Simulation summary

formula, space group, case, functional, result, measured
monoclinic Pt1 Te5, P2/m, -, HSE06 hybrid DFT, calculated band gap 0.0 eV, -
hexagonal Pd₂Si, -, -, r2SCAN meta-GGA, bulk resistivity at room temperature 22 uOhm cm, resistivity = 30 μΩ cm
monoclinic As2 Cs1 F8 Rb1, C2, -, PBE0, calculated Eg (direct) 7.003 eV, -
hexagonal C2 Mo1 N3 Nb4, P6̄m2, -, MACE-MPA-0 (machine-learned potential), volume 11 A^3/atom, -
cubic As1 Li3, Pm3̄n, -, sX-LDA, calculated Eg (direct) 1.180 eV, -
NiAs-type NiTe, -, -, HSE06 hybrid DFT, volume 18 A^3/atom, volume = 18.15 Å³/atom (diffraction)
trigonal C3 Hf1 N3 V5, P3m1, -, r2SCAN+SOC, DOS within ~0.4 eV of EF 0.488 states/eV per atom, -
rhombohedral S1 Se1 W1, R3m, under 4 GPa, DD-RSH-CAM, calculated band gap 1.2 eV, "S1 Se1 W1 (R3m): optical gap = 1.84 eV (film, 1 layer, photoluminescence band centre)"
trigonal Ge3 S5 Se1, P3m1, in the unit cell of Pt₃SeS₅, DFT (PBEsol), DOS within ~0.2 eV of EF 0.140 states/eV per atom, -
BaIrAsO6, P312, -, HISS, harmonic mean of the directional hole effective masses 2.184 m0; maximum local spin moment 1.078 μB, -
orthorhombic Al1 Ta1 Zr1, Imma, -, r2SCAN meta-GGA, bulk resistivity at room temperature 61 uOhm cm, -
orthorhombic Al3 Cu1 Pt1 Ru1, Pmm2, -, r2SCAN+SOC, ΔEf -0.3 eV per atom, -